With vdW-DF-cx, we obtain for Cu2Ga2ScY in #164 (at 9 gigapascals) an average DOS within approximately ±0.2 eV of the Fermi level of 0.520 states/eV per atom.
With r²SCAN+SOC, we obtain for GaSrY in #139 an average DOS within approximately ±0.2 eV of the Fermi level of 0.265 states/eV per atom.
Calculations on Mg2Cu3S4Te in R3m (-3% uniaxial strain along [0001]) with r2SCAN yield an average DOS within approximately ±0.2 eV of the Fermi level of 0.701 states/eV per atom, an E_strain of 5.470 meV per atom and a uniaxial stress (tension positive) of -2.600 GPa.
Calculations on RhW4 in #166 (in the Nb4Rh lattice) with optB86b-vdW yield an average DOS within approximately ±0.2 eV of the Fermi level of 1.242 states/eV per atom.
Calculations on MnSi2 in #181 with WC yield an average DOS within approximately ±0.2 eV of the Fermi level of 0.361 states/eV per atom, a degree of spin polarisation around EF of 88.54 % and a largest atomic spin magnetic moment of 1.016 μB.
With WC, we obtain for Sc2HfAg in P4/mmm an average DOS within approximately ±0.2 eV of the Fermi level of 1.022 states/eV per atom and an average electron speed at the Fermi level of 2.819 10⁵ m/s.
With LAK, we obtain for C15 NbCr2 in Fd-3m (+1.6% uniaxial strain along [001]) an average DOS within approximately ±0.2 eV of the Fermi level of 0.918 states/eV per atom, an E_strain of 1.572 meV per atom and a uniaxial stress (tension positive) of 2.313 GPa.
With SOGGA, we obtain for Au5Cu in #123 an average DOS within approximately ±0.2 eV of the Fermi level of 0.266 states/eV per atom.
Calculations on ClLa2N in #166 with PBEsol yield an average DOS within approximately ±0.2 eV of the Fermi level of 0.320 states/eV per atom, an average electron speed at the Fermi level of 4.033 10⁵ m/s, a shear modulus (VRH average) of 41.40 GPa, a Young's modulus (Voigt–Reuss–Hill average) of 106.0 GPa, an elastic stiffness c11 of 137.4 GPa and an elastic stiffness c12 of 45.70 GPa.
Calculations on AuCuSi2Sr in #119 (+1.6% strain along the [001] axis, no transverse cell relaxation) with r2SCAN yield an average DOS within approximately ±0.2 eV of the Fermi level of 0.298 states/eV per atom, an E_strain of 2.452 meV per atom and a uniaxial stress (tension positive) of 2.638 GPa.
Calculations on Ag2ScY3 in #123 with rev-vdW-DF2 yield an average DOS within approximately ±0.2 eV of the Fermi level of 1.044 states/eV per atom.
With HSE03, we obtain for Ru2VZn in #123 (uniaxial strain ∥ [110]: -0.5%) an average DOS within approximately ±0.2 eV of the Fermi level of 0.523 states/eV per atom, an average electron speed at the Fermi level of 4.349 10⁵ m/s, an E_strain of 0.308 meV per atom and a uniaxial stress (tension positive) of -1.565 GPa.
Calculations on Mg3Rh2PtIn3 in P-62m with MS2 yield an average DOS within approximately ±0.2 eV of the Fermi level of 0.440 states/eV per atom.
Calculations on BNi6Y2 in #225 with PBEsol yield an average DOS within approximately ±0.2 eV of the Fermi level of 0.688 states/eV per atom.
Calculations on Nb2W3C2N3 in P-6m2 with LDA yield an average DOS within approximately ±0.2 eV of the Fermi level of 0.260 states/eV per atom.
Calculations on CaCd3La2 in #123 with r²SCAN+SOC yield an average DOS within approximately ±0.2 eV of the Fermi level of 0.907 states/eV per atom.
Calculations on Nb2Pd in P4/nmm (on the lattice of V2Pd) with HSE06 yield an average DOS within approximately ±0.2 eV of the Fermi level of 0.566 states/eV per atom.
Calculations on AlAuHf in #194 with r2SCAN yield an average DOS within approximately ±0.2 eV of the Fermi level of 0.621 states/eV per atom.
Calculations on Al2In2LaY in #164 (in the LaYZn2In2 lattice) with PBEsol yield an average DOS within approximately ±0.2 eV of the Fermi level of 0.499 states/eV per atom, a direction-averaged Drude plasma frequency of 3.897 eV, a bare in-plane plasma frequency ωp,ab of 3.501 eV, a ħω_p,c of 4.586 eV, an orientation-averaged ρλ product of 17.83 10⁻¹⁶ Ω m² and a product of resistivity and electron mean free path in the ab plane of 22.01 10⁻¹⁶ Ω m².
Calculations on Hf2S in #194 ((0001)-plane biaxial strain: +1.5%, cell clamped out of plane) with HSE06 yield an average DOS within approximately ±0.2 eV of the Fermi level of 0.313 states/eV per atom, an E_strain of 8.212 meV per atom and a direction-averaged in-plane stress σip (positive for tension) of 4.402 GPa.
Calculations on Te4Zr in #124 with LDA yield an average DOS within approximately ±0.2 eV of the Fermi level of 0.309 states/eV per atom.
Calculations on CaGeSi in Imma with optB88-vdW yield an average DOS within approximately ±0.2 eV of the Fermi level of 0.374 states/eV per atom.
Calculations on SrAuSn in P4/nmm with LDA yield an average DOS within approximately ±0.2 eV of the Fermi level of 0.590 states/eV per atom.
Calculations on LuPb in #63 with r²SCAN+SOC yield an average DOS within approximately ±0.2 eV of the Fermi level of 0.480 states/eV per atom and an average electron speed at the Fermi level of 5.313 10⁵ m/s.
With optB86b-vdW, we obtain for GaGe2MgSr in #119 an average DOS within approximately ±0.2 eV of the Fermi level of 0.330 states/eV per atom.
With WC, we obtain for AlCaPt3Zn in #10 an average DOS within approximately ±0.2 eV of the Fermi level of 0.362 states/eV per atom.
Calculations on Al2BiSbTe4 in P2/m (at 3 GPa) with r2SCAN yield an average DOS within approximately ±0.2 eV of the Fermi level of 0.435 states/eV per atom.
With LDA, we obtain for AuBCa2 in #160 an average DOS within approximately ±0.2 eV of the Fermi level of 0.691 states/eV per atom, an average electron speed at the Fermi level of 3.779 10⁵ m/s, a direction-averaged Drude plasma frequency of 3.864 eV, a bare in-plane plasma frequency ωp,ab of 4.457 eV, a ħω_p,c of 2.248 eV and an orientation-averaged ρλ product of 19.05 10⁻¹⁶ Ω m².
Calculations on CoPt3 in #221 ((001) biaxial strain, ε = -3%) with HSE06 yield an average DOS within approximately ±0.2 eV of the Fermi level of 0.465 states/eV per atom, a degree of spin polarisation around EF of 1.23 %, a largest atomic spin magnetic moment of 2.475 μB, an E_strain of 26.04 meV per atom and a direction-averaged in-plane stress σip (positive for tension) of -10.67 GPa. When unstrained CoPt3 (Pm-3m) is measured, the ordered moment is 1.64 μB (for Co, polarized neutron diffraction).
With PBEsol, we obtain for AgCd3La2 in #187 an average DOS within approximately ±0.2 eV of the Fermi level of 0.718 states/eV per atom, a shear modulus (VRH average) of 27.98 GPa, a Young's modulus (Voigt–Reuss–Hill average) of 72.15 GPa, a direction-averaged Drude plasma frequency of 3.511 eV, a bare in-plane plasma frequency ωp,ab of 3.086 eV and a ħω_p,c of 4.236 eV.
With PBEsol, we obtain for BaCuGaPd in #160 an average DOS within approximately ±0.2 eV of the Fermi level of 0.617 states/eV per atom and an average electron speed at the Fermi level of 4.975 10⁵ m/s.
With AM05, we obtain for Na2NiZnO4 in P2/m (+1.2% uniaxial strain along [100]) an average DOS within approximately ±0.2 eV of the Fermi level of 0.387 states/eV per atom.